formula, space group, theory, atomic volume [Å³ per atom], experimental value
ZrNi5B2, Amm2, r2SCAN meta-GGA, 10.5, -
dysprosium monoselenide, Fm-3m, r2SCAN meta-GGA, 23.5, -
Ca2Mg2CuP3, P63/mmc, r2SCAN+rVV10, 20.0, -
ringwoodite (dimagnesium silicate), -, HSE06 hybrid DFT, 9.3, volume = 9.36 Å³/atom (diffraction)
ferric niobate, C2/m, r2SCAN meta-GGA, 12.7, volume = 12.11 Å³/atom (diffraction)
Ca3Ac2Ge4, P21/c, r2SCAN meta-GGA, 28.0, -
InSb2Te, P4/mmm, DFT-LDA, 28.1, -
Cd4ZnTe5, I-4, HSE06 hybrid DFT, 33.9, -
zinc pyroarsenate, C2/c, r2SCAN meta-GGA, 12.4, -
ThMgC, P4/nmm, vdW-DF3-opt2, 20.0, -
Zr2SeS5, Pm, r2SCAN+rVV10, 21.6, -
ReAlGe, P4/nmm, r2SCAN+rVV10, 14.2, -
NbCuSi, P4/nmm, r2SCAN meta-GGA, 13.9, -
SbAsSe3, Pnma, r2SCAN+rVV10, 25.9, -
Rb3DyV2O8, P-3m1, r2SCAN meta-GGA, 17.4, -
YPb3, Pm-3m, r2SCAN+rVV10, 28.1, volume = 28.05 Å³/atom (diffraction)